When unstrained CuAlO2 (R-3m) is measured, the static permittivity is 9.3 (single crystal, in the basal plane, infrared reflectance and fringe fit).
Q: What does DFT (PBEsol) give for 2H-CuAlO2 (space group P63/mmc) (-2.4% biaxial strain in the (11-20) plane)?
A: The εs is 9.5.

Task: estimate the r2SCAN meta-GGA result for Na2YAgBr6 (space group R3).
Answer: mean high-frequency relative permittivity 3.057, static refractive index n(0) averaged over directions 1.748 and birefringence n∥ − n⊥ relative to the optic axis -0.106